{"formula": "lithium carbodiimide (Li2CN2)", "sg": "No. 139", "case": "+1.8% shear strain between [100] and [001]", "xc": "PET-MAD-S 1.6 (machine-learned potential)", "strain-induced change in total energy [meV per atom]": 0.119, "shear stress τ [GPa]": 0.168}
{"formula": "rock-salt PbSe", "sg": "Fm-3m", "case": "+4.5% uniaxial strain along [001], other dimensions held", "measured": "unstrained PbSe (Fm-3m): hole mass = 0.34 m_e (weighted average)", "xc": "SCAN", "direction-averaged hole mass mh (harmonic mean) [m0]": 0.140, "strain-induced change in total energy [meV per atom]": 20.34, "longitudinal stress in uniaxial tension (+) or compression (−) [GPa]": 4.513}
{"formula": "c-boron nitride", "measured": "electronic permittivity = 4.5 (zincblende), refractive index = 2.117 (cubic (zincblende), at 589 nm, 300 K); BN (hexagonal layered (hBN), P63/mmc): size of the birefringence = 0.9 (single crystal, at 250 nm, optically negative, imaging spectroscopic ellipsometry)", "xc": "GGA-PBEsol", "direction-averaged optical dielectric constant": 4.565, "n_avg (long-wavelength limit, mean over directions)": 2.137, "optical anisotropy Δn (ne − no)": 0.000}
{"formula": "NbTaP2", "sg": "No. 187", "xc": "r²SCAN", "remark": "doubtful", "phonon-induced electrical resistivity parallel to the basal plane at 300 K [μΩ-cm]": 30.91, "ρc (phonon-limited, 300 K) [μΩ-cm]": 13.90, "electron-phonon mass enhancement parameter λ": 0.085, "electron mean free path at 300 K [nm]": 23.05}
{"formula": "half-Heusler TiNiSn", "sg": "F-43m", "measured": "highest zone-centre phonon = 255 cm⁻¹ (Raman spectroscopy)", "xc": "GGA-PBEsol", "remark": "without LO-TO splitting", "top zone-centre optical mode [cm-1]": 254}
{"formula": "ferroelectric LN", "sg": "No. 161", "case": "at 8 GPa", "xc": "AM05", "remark": "doubtful", "direction-averaged hole mass mh (harmonic mean) [m0]": 1.681}
{"formula": "rock-salt ZrC", "sg": "Fm-3m", "case": "at 1.5 GPa", "measured": "ZrC (Fm-3m) at ambient pressure: Poisson's ratio = 0.19 (298 K), longitudinal speed of sound = 8.24 km/s (298 K), Debye temperature = 649 K (calorimetric, per gram-atom basis, average or preferred value, low-temperature heat capacity); ZrC (rock salt (B1), Fm-3m) at ambient pressure: C44 = 160 GPa", "xc": "GGA-PBEsol", "elastic stiffness constant C44 [GPa]": 157.2, "Voigt-Reuss-Hill Poisson ratio ν_VRH": 0.211, "longitudinal acoustic velocity (polycrystalline average) [km s⁻¹]": 8.375, "S-wave velocity of the polycrystalline material [km s⁻¹]": 5.071, "elastic Debye temperature θD [K]": 715.9}
{"formula": "hcp Ag", "sg": "P63/mmc", "xc": "r²SCAN", "remark": "without LO-TO splitting", "top zone-centre optical mode [cm-1]": 166}